Calculated properties

1. alpha-Mg₃Sb₂, fixed Mg₃Bi₂ cell: DFT-PBEsol (remark: doubtful) shear modulus (Hill average) 14.10 GPa, Young's modulus (Hill average) 37.07 GPa, elastic constant C11 61.91 GPa, elastic constant C12 27.58 GPa, elastic constant C13 14.81 GPa, elastic constant C33 62.90 GPa [measured: unstrained Mg3Sb2 (P-3m1): shear modulus 15.7 GPa (resonant ultrasound spectroscopy), Young's modulus 41 GPa (approximate value)]
2. NbTaN₂ (P-6m2): PET-MAD-S 1.6 (machine-learned potential) shear modulus (Hill average) 184.8 GPa, Young's modulus (Hill average) 447.6 GPa, elastic constant C11 497.0 GPa, elastic constant C12 182.9 GPa, elastic constant C13 92.14 GPa, elastic constant C33 595.8 GPa
3. MgPt₆Li (P4/mmm): PET-OMAD-S (machine-learned potential) shear modulus (Hill average) 87.13 GPa, Young's modulus (Hill average) 224.9 GPa, elastic constant C11 261.2 GPa, elastic constant C12 136.0 GPa, elastic constant C13 139.5 GPa, elastic constant C33 259.6 GPa
4. MnKRbF₄ (I4mm): SevenNet-0+D3(BJ) (machine-learned potential) shear modulus (Hill average) 18.78 GPa, Young's modulus (Hill average) 48.56 GPa, elastic constant C11 73.63 GPa, elastic constant C12 18.98 GPa, elastic constant C13 23.40 GPa, elastic constant C33 72.81 GPa
5. CaZn₂AsBi (P3m1): PET-OMAD-S (machine-learned potential) shear modulus (Hill average) 14.53 GPa, Young's modulus (Hill average) 39.66 GPa, elastic constant C11 84.44 GPa, elastic constant C12 37.53 GPa, elastic constant C13 30.97 GPa, elastic constant C33 72.95 GPa
6. beta-InSe: MACE-MPA-0+D3(BJ) (machine-learned potential) shear modulus (Hill average) 14.24 GPa, Young's modulus (Hill average) 36.85 GPa, elastic constant C11 66.49 GPa, elastic constant C12 26.20 GPa, elastic constant C13 11.87 GPa, elastic constant C33 45.27 GPa
7. Sn₃CSi (R3m): PET-MAD-S 1.6 (machine-learned potential) shear modulus (Hill average) 12.70 GPa, Young's modulus (Hill average) 34.82 GPa, elastic constant C11 77.94 GPa, elastic constant C12 33.27 GPa, elastic constant C13 28.56 GPa, elastic constant C33 70.12 GPa
8. GeSi₅C₆ (P3m1): DFT-PBEsol shear modulus (Hill average) 179.5 GPa, Young's modulus (Hill average) 421.6 GPa, elastic constant C11 477.7 GPa, elastic constant C12 112.4 GPa, elastic constant C13 58.93 GPa
9. Ga4TeSeS2 (P3m1): PBE+D3(BJ) shear modulus (Hill average) 19.66 GPa, Young's modulus (Hill average) 48.89 GPa, elastic constant C11 92.55 GPa, elastic constant C12 24.18 GPa, elastic constant C13 11.21 GPa
10. PbHfSr₂O₆ (Fm-3m): SevenNet-0 (machine-learned potential) shear modulus (Hill average) 44.03 GPa, Young's modulus (Hill average) 119.0 GPa, elastic constant C11 255.5 GPa, elastic constant C12 72.67 GPa, elastic constant C44 25.70 GPa
11. Au₂In₂O₃S₃ (C2): SevenNet-0 (machine-learned potential) shear modulus (Hill average) 10.72 GPa, Young's modulus (Hill average) 28.77 GPa
12. InCuCo (P3m1): MACE-MPA-0 (machine-learned potential) shear modulus (Hill average) 25.84 GPa, Young's modulus (Hill average) 72.25 GPa, elastic constant C11 202.2 GPa, elastic constant C12 90.20 GPa, elastic constant C13 75.03 GPa, elastic constant C33 181.2 GPa
13. Y₂Ge₂O₇ (C2/m): PET-OMAD-S (machine-learned potential) shear modulus (Hill average) 45.70 GPa, Young's modulus (Hill average) 122.2 GPa, Poisson's ratio (Hill average) 0.338, longitudinal speed of sound in a polycrystal 6.302 km/s, transverse speed of sound in a polycrystal 3.120 km/s, elastic Debye temperature 432.7 K
14. ZnMgO₂ (R-3m): DFT-PBEsol shear modulus (Hill average) 85.97 GPa, Young's modulus (Hill average) 221.3 GPa, energy relative to the Pmm2 structure -21.89 meV/atom
15. InScN₂ (P3m1), pressurized to 5 GPa: PET-OMat-S (machine-learned potential) shear modulus (Hill average) 45.48 GPa, Young's modulus (Hill average) 123.7 GPa, elastic constant C11 228.7 GPa, elastic constant C12 130.1 GPa, elastic constant C13 117.8 GPa, elastic constant C33 163.5 GPa
16. Hg₆PAs₃ (R-3m): SevenNet-0 (machine-learned potential) (remark: doubtful: it relaxed to a cell whose proportions differ from the given one's by over 8%) shear modulus (Hill average) 6.47 GPa, Young's modulus (Hill average) 18.53 GPa, elastic constant C11 49.52 GPa, elastic constant C12 36.43 GPa, elastic constant C13 50.53 GPa, elastic constant C33 75.60 GPa